DFT results

| compound | space group | method | result | measured |
|---|---|---|---|---|
| Pd2ZrSn | Fm-3m | rVV10 | lattice parameter along the a axis 6.685 Å | a = 6.561 Å (cubic MnCu2Al-type full Heusler, 300 K, powder XRD) |
| delta-cesium tin iodide | - | HSE06+D3 | lattice parameter along the a axis 10.258 Å; lattice parameter b 4.646 Å; c-axis lattice parameter 17.502 Å | a = 10.35, b = 4.763, c = 17.684 Å (300 K, X-ray diffraction, on the paper's own axes) |
| Heusler Rh2MnSn | Fm-3m | HSEsol | atomic volume 14.9 Å3/atom | volume = 15.27 Å³/atom (diffraction) |
| L12 ThRh3 | - | rev-vdW-DF2 | magnetic moment per atom 0.00 Bohr magnetons per atom | - |
| CaO (calcium oxide) | - | AM05 | lattice parameter along the a axis 4.778 Å | a = 4.818 Å (B1, 298 K, recovered after high-pressure laser heating, powder XRD) |
| BN | F-43m | r2SCAN+D3 | isotropic shear modulus 409 GPa; isotropic modulus of elasticity E 913 GPa; aggregate Poisson's ratio 0.116; second-order elastic constant C11 831 GPa; second-order elastic constant C12 179 GPa; second-order elastic constant C13 179 GPa | shear modulus = 405 GPa (cubic (c-BN)), Young's modulus = 900 GPa (cubic, polycrystal, sintered), Poisson's ratio = 0.15 (cubic), C11 = 820 GPa, C12 = 190 GPa |
| Be (beryllium) | P63/mmc, hexagonal | revPBE+D3 | isotropic shear modulus 190 GPa; isotropic modulus of elasticity E 393 GPa; aggregate Poisson's ratio 0.0328; second-order elastic constant C11 371 GPa; second-order elastic constant C12 32.6 GPa; second-order elastic constant C13 -1.3 GPa | shear modulus = 147 GPa, Young's modulus = 303 GPa (hcp), Poisson's ratio = 0.032 (polycrystal, 295 K), C11 = 288.8 GPa (hcp, single crystal, 298 K), C12 = 26.7 GPa (single crystal, 298 K, adiabatic), C13 = 14 GPa (hcp, single crystal) |
| LiAlSi2O6 | C2/c, monoclinic | AM05 | second-order elastic constant C33 259 GPa; second-order elastic constant C44 93.9 GPa; second-order elastic constant C66 77.1 GPa | - |
| antifluorite lithium oxide | - | HSEsol | lattice parameter along the a axis 4.534 Å | a = 4.611 Å (anti-fluorite, 298 K) |
| beta-GaS | P63/mmc | HSE06+D3, Reuss's bound, as under hydrostatic pressure | bulk modulus B 36 GPa | bulk modulus = 37 GPa |
| δ-molybdenum mononitride | P63mc, hexagonal | SCAN | lattice parameter along the a axis 5.720 Å; c-axis lattice parameter 5.641 Å | a = 5.725, c = 5.608 Å (hexagonal, superstructure cell with doubled axes) |
| Ni2SiO4 | Fd-3m | vdW-DF3-opt2 | isotropic shear modulus 90.6 GPa; isotropic modulus of elasticity E 238 GPa; aggregate Poisson's ratio 0.314; second-order elastic constant C11 345 GPa; second-order elastic constant C12 147 GPa; second-order elastic constant C13 147 GPa | shear modulus = 106 GPa (spinel, single crystal, 298 K), C11 = 366 GPa (single crystal, 293 K, Brillouin spectroscopy), C12 = 155 GPa (spinel, single crystal, 298 K); Ni2SiO4 (olivine, Pnma): Poisson's ratio = 0.29 (single crystal, 298 K, Hill average of single-crystal constants, Brillouin scattering) |